Calculated properties

Within PBE+D3(BJ), InGaSSe in Cm is found to have an electron effective mass m* of 0.13 m_e. The (010) surface of Al4P3As in Cm (9.8 Å film) was studied in PBEsol, where its IP equals 5.62 eV. A neutral vacant aluminum site in CsAlO₂ in Fd3̄m (32 atoms per supercell, pure elements as reference) was studied in PBE, where its defect formation enthalpy ΔHf equals 12.39 eV. In3AlN4 in C2/m was studied in PBEsol, where its average distance between Al and its 6 nearest neighbours equals 2.152 Å. A sheet of BiInSe₃ in R3m (number of layers: 1) was studied in PBE+D3(BJ) (remark: doubtful), where its IP equals 5.69 eV. The (110) surface of LaNiSi in I41md (4.4 Å film) was studied in LDA, where its surface energy per unit area equals 1.36 J m-2. A neutral vacant fluorine site (site 3 of 4) in Mg₃NiF₈ in P2/m (24-site supercell) was studied in r2SCAN, where its total magnetization of the cell equals 3 μ_B and its largest local magnetic moment (spin contribution) equals 1.504 μ_B. A neutral aluminum antisite on the arsenic site (site 1 of 2) in InAl₄P₃As₂ in Cm (30-site supercell) was studied in PBE (remark: doubtful: the moment doesn't fit the electron count, so bands are partly filled on this k-mesh), where its total magnetization of the cell equals 0.666 μ_B and its largest local magnetic moment (spin contribution) equals 0.055 μ_B. GeC₅ in P3m1 was studied in r2SCAN, where its volume equals 7.7 Å^3/atom. ZrMn₂ Laves phase was studied in WC (remark: doubtful: it includes the strain energy of another functional's geometry), where its heat of formation equals -0.23 eV atom⁻¹. As measured, ZrMn2 (P63/mmc) has a formation enthalpy of -74.1 kJ/mol (powder, high-temperature direct synthesis calorimetry). PtPdSe₃S in P2₁ was studied in HSE06@PBE, where its calculated largest energy gap near the Fermi level equals 1.166 eV and its calculated HOMO-LUMO energy gap ΔEHL equals 1.166 eV. CdMg₂Zn₂O₅ in Cm was studied in PBE+D4, where its electron effective mass m* equals 0.22 m_e. A neutral vacant tin site (site 3 of 3) in ordered Sn₀.₇₅Ge₀.₂₅O₂ in Pmmm (24 atoms per supercell, pure elements as reference) was studied in r2SCAN (remark: doubtful: it includes the strain energy of another functional's geometry), where its defect formation enthalpy ΔHf equals 13.49 eV. Within PBE, rock-salt HfN(110) in Fm3̄m (thickness t = 9.5 Å) is found to have a WF of 3.39 eV. Experimentally, HfN (Fm-3m) has a work function of 3.7 eV. Within HSE06, K₂HfCl₆ in Fm3̄m is found to have a calculated band gap of 5.41 eV. Within SevenNet-l3i5 (machine-learned potential), cadmium at the thallium position in TlBi₂ in P6/mmm (1/12 substitution) is found to have an energy of substitution of 0.14 eV. The (11-20) surface of CdZn4Se5 in R3m (8.2 Å film) was studied in PBE, where its IP equals 5.72 eV. CoPtNi in P4/nmm was studied in revTPSS, where its density of states within about 0.4 eV of the Fermi energy equals 1.145 states/eV per atom, its spin polarization ratio near the Fermi energy equals -58.10 % and its largest local magnetic moment (spin contribution) equals 1.800 μ_B. Within PW91, the (100) surface of TiVO4 in P-421m (6.8 Å film) is found to have a net magnetic moment μ of 0.16 μ_B/atom. A sheet of ordered Zn₀.₂₅Cd₀.₇₅Se in I4̄2m (number of layers: 5) was studied in LDA, where its IP equals 5.84 eV. Within r2SCAN+D3(BJ), a sheet of β-InSe (number of layers: 1) is found to have an electron effective mass m* of 0.20 m_e. Within PBE, the (010) surface of orthorhombic PtSi in Pnma (9.1 Å film) is found to have a WF of 4.97 eV. In the lab, PtSi (Pnma) shows a work function of 5.4 eV (approximate mid-value of reported values). A sheet of ZrTaSnS₆ in Cm (number of layers: 1) was studied in PBE+D3(BJ), where its WF equals 5.54 eV. VPtNi in Imm2 was studied in MACE-MPA-0 (machine-learned potential), where its volume equals 13.2 Å^3/atom.